With PET-OMAD-S (machine-learned potential), we obtain for Sc<sub>3</sub>InAl<sub>2</sub>N<sub>6</sub> in P-3m1 a softest optical mode frequency at q = 0 (negative if unstable) of 90.88 1/cm, a lattice thermal conductivity at 300 K, averaged over x, y and z of 10.23 W m⁻¹ K⁻¹, a lattice thermal conductivity κ<sub>⊥</sub> (normal to c) at 300 K of 11.34 W m⁻¹ K⁻¹, a lattice thermal conductivity κ<sub>L</sub> along c at 300 K of 8.020 W m⁻¹ K⁻¹ and a mean κ<sub>lat</sub> of the monoisotopic crystal at T = 300 K of 10.24 W m⁻¹ K⁻¹.

With HSE06, we obtain for ordered KSn<sub>0.5</sub>Ge<sub>0.5</sub>Br<sub>3</sub> in R3 a theoretical smallest valence-to-conduction band gap at the same k-point of 1.555 eV.

With r2SCAN, we obtain for CuAgHgI4 in I-4 a harmonic mean of the directional hole effective masses of 0.600 m_0, a maximum phonon frequency at Γ (simulation cell) of 139.2 1/cm and an excess enthalpy over a mechanical mixture of I-42m Ag<sub>2</sub>HgI<sub>4</sub> and I-42m Cu<sub>2</sub>HgI<sub>4</sub> of -1.659 meV per atom.

Calculations on ordered Cs<sub>0.5</sub>K<sub>0.5</sub>Se<sub>3</sub>At in R3 with r2SCAN yield a harmonic mean of the directional hole effective masses of 4.116 m_0.

Calculations on TiTa<sub>4</sub> in R-3m (biaxially strained by -3.6% in the (0001) plane) with LDA yield a N(E) within ~0.2 eV of E<sub>F</sub> of 1.559 states/eV per atom, an energy difference ΔE with respect to the unstrained lattice of 37.79 meV per atom and a mean biaxial stress (tension positive) of -9.751 GPa.

With HSE06, we obtain for TaRuCo in P6<sub>3</sub>/mmc (+3% uniaxial strain parallel to [0001]) a softest optical mode frequency at q = 0 (negative if unstable) of 102.6 1/cm.

With PET-OMat-S (machine-learned potential), we obtain for Ba<sub>2</sub>Au<sub>3</sub>Ga in Pmm2 a cell volume per atom of 29 Å^3/atom.

With PET-OMAD-S (machine-learned potential), we obtain for Y<sub>3</sub>Sc<sub>2</sub>AlN<sub>6</sub> in Cmmm a softest optical mode frequency at q = 0 (negative if unstable) of -286.4 1/cm.

Calculations on HgTl<sub>2</sub>PbBr<sub>4</sub> in C2/m (-2.25% (010) biaxial strain, out-of-plane dimension fixed) with PET-OMat-S (machine-learned potential) yield an energy difference ΔE with respect to the unstrained lattice of 3.217 meV per atom and a mean biaxial stress (tension positive) of -0.674 GPa.

With PBEsol on HSE06 bands + spin-orbit coupling, we obtain for Y<sub>2</sub>CS in R3m (biaxially strained by -1.5% in the (11-20) plane) an isotropic average of the electron mobility at T = 300 K of 389.1 cm²/Vs, an average electron mobility in the strained plane at 300 K of 358.4 cm²/Vs and a μ<sub>e</sub>,⊥(300 K) along the strain-plane normal of 450.4 cm²/Vs.

With PET-OMAD-S+D3(BJ) (machine-learned potential), we obtain for ordered AlP<sub>0.75</sub>As<sub>0.25</sub> in R3m a softest optical mode frequency at q = 0 (negative if unstable) of 61.19 1/cm, a lattice thermal conductivity at 300 K, averaged over x, y and z of 40.88 W m⁻¹ K⁻¹, a lattice thermal conductivity κ<sub>⊥</sub> (normal to c) at 300 K of 48.82 W m⁻¹ K⁻¹ and a mean κ<sub>lat</sub> of the monoisotopic crystal at T = 300 K of 40.88 W m⁻¹ K⁻¹.

Calculations on RbCu<sub>3</sub>Se<sub>2</sub> in P-3m1 with DD-r2SCANH yield a theoretical smallest valence-to-conduction band gap at the same k-point of 2.944 eV.

Calculations on tetradymite-type Sb<sub>2</sub>SeTe<sub>2</sub> (pressure: 1 GPa) with PBEsol+D3(BJ)-ATM yield a cell volume per atom of 28 Å^3/atom. In the lab, Sb2SeTe2 (R-3m) at ambient pressure shows a volume of 30.32 Å³/atom (302 K, diffraction).

With HSE06, we obtain for Sr2H3Br in P-3m1 (on the lattice of Ba2H3Br) a theoretical E<sub>g</sub> of 2.8 eV.

With SevenNet-l3i5 (machine-learned potential), we obtain for Bi<sub>4</sub>Se<sub>3</sub>O<sub>4</sub> in Amm2 an E<sub>form</sub> of -0.9 eV per atom.

With HSEsol, we obtain for TaMo<sub>5</sub> in Cmmm (pressure: 15 GPa) a cell volume per atom of 15 Å^3/atom.

With mBEEF, we obtain for SrZnCdF<sub>6</sub> in P312 (biaxially strained by +2% in the (0001) plane) a theoretical E<sub>g</sub> of 4.9 eV.

Calculations on ordered Ga<sub>0.25</sub>Al<sub>1.75</sub>NP in R3m with SOGGA11 (remark: doubtful: it includes the strain energy of another functional's geometry) yield an E<sub>form</sub> of -0.7 eV per atom.

With PET-OMat-S (machine-learned potential), we obtain for Zr<sub>2</sub>TiAu in P4/mmm (biaxially strained by +0.8% in the (100) plane) an energy difference ΔE with respect to the unstrained lattice of 1.466 meV per atom and a mean biaxial stress (tension positive) of 1.454 GPa.

Calculations on Rh<sub>5</sub>Ge<sub>3</sub> in Cmmm with PET-OMat-S (machine-learned potential) yield an E<sub>form</sub> of -0.4 eV per atom.

Calculations on Ge4S7Te in Pm with r2SCAN+D3(BJ) yield an E<sub>form</sub> of -0.3 eV per atom.

With HSE06, we obtain for Ba<sub>2</sub>AgAu<sub>4</sub>Bi<sub>3</sub> in P-4m2 a theoretical E<sub>g</sub> of 0.0 eV.

Calculations on ordered Mg<sub>0.25</sub>Zn<sub>0.75</sub>Se in Pmm2 with PET-OMat-S (machine-learned potential) yield a G<sub>Hill</sub> of 24.13 GPa, a Young's modulus E in the Hill approximation of 62.81 GPa, a ν<sub>VRH</sub> of 0.302, a longitudinal sound velocity v<sub>l</sub> (polycrystalline) of 4.319 km/s, a polycrystalline transverse sound velocity of 2.301 km/s and a Debye temperature derived from elastic moduli of 263.8 K.

With HSE06, we obtain for NbVW in I4mm a c<sub>44</sub> of -33.23 GPa.